Computed values

* GeHfO₄ (F-43m, #216): DFT-LDA lowest zone-center optical phonon frequency (negative if imaginary) 21.47 cm⁻¹, mean high-frequency relative permittivity 2.320, mean long-wavelength refractive index 1.523, Δn (ne − no) 0.000
* Al₈P₂Bi₃Sb₃ (P3m1, #156): MACE-MPA-0 (machine-learned potential) lowest zone-center optical phonon frequency (negative if imaginary) 21.49 cm⁻¹
* CsVBr₃ (P6₃/mmc, #194), (10-10) biaxial strain, ε∥ = +4.5%, ε⊥ = 0: r2SCAN meta-GGA (remark: not the ground state) lowest zone-center optical phonon frequency (negative if imaginary) 12.28 cm⁻¹
* In₄AlSbAs₄ (Cm, #8): SevenNet-l3i5 (machine-learned potential) lowest zone-center optical phonon frequency (negative if imaginary) 48.27 cm⁻¹
* InAlO3 (R32): DFT (PBEsol) lowest zone-center optical phonon frequency (negative if imaginary) 149.3 cm⁻¹, mean high-frequency relative permittivity 4.128, mean long-wavelength refractive index 2.032, Δn (ne − no) -0.077
* MgHgS₂ (R3m, #160), +1.5% isotropic strain within the (0001) plane: PET-MAD-S 1.6 (machine-learned potential) lowest zone-center optical phonon frequency (negative if imaginary) 48.37 cm⁻¹
* Fe2Co3Pd3 (P4mm): PET-OMat-S (machine-learned potential) lowest zone-center optical phonon frequency (negative if imaginary) 110.8 cm⁻¹
* Cu₂ScAlO₄ (P-3m1, #164): DFT (PBE) lowest zone-center optical phonon frequency (negative if imaginary) 61.98 cm⁻¹
* CdBrI, sheet, +1.6% biaxial strain in its plane: PET-OMat-S (machine-learned potential) lowest zone-center optical phonon frequency (negative if imaginary) 55.02 cm⁻¹
* TiNF (F-43m, #216), at the lattice parameters of HfNF: PBE+U lowest zone-center optical phonon frequency (negative if imaginary) 166.1 cm⁻¹
* SnMoS₄ (P-6m2, #187), -2% isotropic strain within the (0001) plane: DFT-LDA lowest zone-center optical phonon frequency (negative if imaginary) 38.67 cm⁻¹
* MgH₂ (Pa-3, #205): DFT (PBEsol) lowest zone-center optical phonon frequency (negative if imaginary) 134.9 cm⁻¹, mean high-frequency relative permittivity 4.861, mean long-wavelength refractive index 2.205, Δn (ne − no) 0.000 [measured: MgH2 (alpha, rutile type, P42/mnm): refractive index = 1.95 (at 589.3 nm, in the basal plane, optical measurement)]
* cuprite Cu₂O: PBEsol+SOC lowest zone-center optical phonon frequency (negative if imaginary) 67.91 cm⁻¹
* Cd₂SnMgO₄ (P4mm, #99): MACE-MPA-0 (machine-learned potential) lowest zone-center optical phonon frequency (negative if imaginary) -142.1 cm⁻¹
* CuZr (Pm-3m, #221), +1.5% isotropic strain within the (111) plane: EAM (force field) lowest zone-center optical phonon frequency (negative if imaginary) 189.0 cm⁻¹
* trigonal Te (P3121): PBEsol+D3(BJ) lowest zone-center optical phonon frequency (negative if imaginary) 80.33 cm⁻¹
* ZrTi5N6 (C2/m): PET-OMat-S (machine-learned potential) lowest zone-center optical phonon frequency (negative if imaginary) 147.9 cm⁻¹
* CdZnS₂ (P-4m2, #115): DFT (PBE) lowest zone-center optical phonon frequency (negative if imaginary) 69.87 cm⁻¹, mean high-frequency relative permittivity 6.122, mean long-wavelength refractive index 2.474
* ZrO2 (P42/nmc), +4.5% shear strain between [001] and [100]: rigid-ion Morse (force field) (remark: doubtful: this method may have relaxed the cell to another structure than the given one) lowest zone-center optical phonon frequency (negative if imaginary) 177.3 cm⁻¹
* Al₂PSb (P-4m2, #115): DFT-LDA lowest zone-center optical phonon frequency (negative if imaginary) 97.65 cm⁻¹
* Sc₃C₂Cl (P-3m1, #164): PET-OMAD-S (machine-learned potential) lowest zone-center optical phonon frequency (negative if imaginary) 124.9 cm⁻¹
* Au4In7Sn (P-43m): MACE-MPA-0 (machine-learned potential) lowest zone-center optical phonon frequency (negative if imaginary) 49.37 cm⁻¹
* InGaP₂ (P3m1, #156), +1.6% isotropic strain within the (0001) plane: MACE-MPA-0 (machine-learned potential) lowest zone-center optical phonon frequency (negative if imaginary) 69.25 cm⁻¹
* LuYAl₂O₆ (I-42m, #121): SevenNet-0+D3(BJ) (machine-learned potential) lowest zone-center optical phonon frequency (negative if imaginary) -174.0 cm⁻¹